DFT results

According to DFT-r2SCAN, CdIn₂₆P₂₆Se (space group #216) (no spin) has a volume of 26 Å³/atom. According to DFT-r2SCAN, OPb₂Ti₆ (space group #164) has a volume of 17 Å³/atom. According to DFT-r2SCAN, MoN₄Sc₃ (space group #13) has a volume of 11 Å³/atom. At the DFT-r2SCAN level, Hf₃₆MoP₁₇Sn₁₈ (space group #164) shows a volume of 21 Å³/atom. According to r²SCAN+rVV10, BiHfNi (space group #51) has a volume of 22 Å³/atom. As measured, ThC2 (C2/c) has a volume of 14.69 Å³/atom (diffraction). At the r²SCAN+rVV10 level, α-ThC2 (space group C2/c) shows a volume of 16 Å³/atom. At the HSE06+D3 level, SnP2S6 (space group R3) shows a volume of 21 Å³/atom. According to DFT-r2SCAN, AgO₄Pd₃ (space group #223) has a volume of 12 Å³/atom. At the r²SCAN+rVV10 level, AgCd₂InS₄ (space group #8) shows a volume of 25 Å³/atom. According to DFT-r2SCAN, CuF₆₄H₁₆Na₁₅Pt₈ (space group #5) has a volume of 11 Å³/atom. Experimentally, As2Eu4O (I4/mmm) has a volume of 26.57 Å³/atom (diffraction). At the DFT-r2SCAN level, As₂Eu₄O (space group #139) shows a volume of 26 Å³/atom. At the DFT-r2SCAN level, PaSc₂ (space group #166) shows a volume of 24 Å³/atom. According to DFT-r2SCAN, In₂MgNd₃ (space group #164) has a volume of 29 Å³/atom. According to DFT-r2SCAN, Cu₄ScZn₈ (space group #139) has a volume of 14 Å³/atom. According to r²SCAN+U, F₂Fe₂OSe₂Sr₂ (space group #139) has a volume of 18 Å³/atom. According to DFT-r2SCAN, Bi₃O₆Sm (space group #146) has a volume of 16 Å³/atom. At the r²SCAN+rVV10 level, AgNa₂P (space group #63) shows a volume of 21 Å³/atom. When Nb2O7U (Cmcm) is measured, the volume is 12.96 Å³/atom (diffraction). At the DFT-r2SCAN level, Nb₂O₇U (space group #63) shows a volume of 13 Å³/atom. At the DFT-r2SCAN level, Hf₂IrN₂ (space group #139) shows a volume of 15 Å³/atom. According to DFT-HSE06, Ag₂HgS₃SeSn (space group #7) has a volume of 26 Å³/atom. According to DFT-r2SCAN, CdGeN2 (space group Pna21) has a volume of 13 Å³/atom. At the DFT-r2SCAN level, B₂BaO₅Zn (space group #5) shows a volume of 13 Å³/atom. As measured, Ta3Sn (Pm-3n) has a volume of 18.36 Å³/atom (diffraction). At the r²SCAN+rVV10 level, Ta3Sn (space group Pm-3n) shows a volume of 18 Å³/atom. At the DFT-r2SCAN level, In₂S₅ (space group #14) shows a volume of 29 Å³/atom.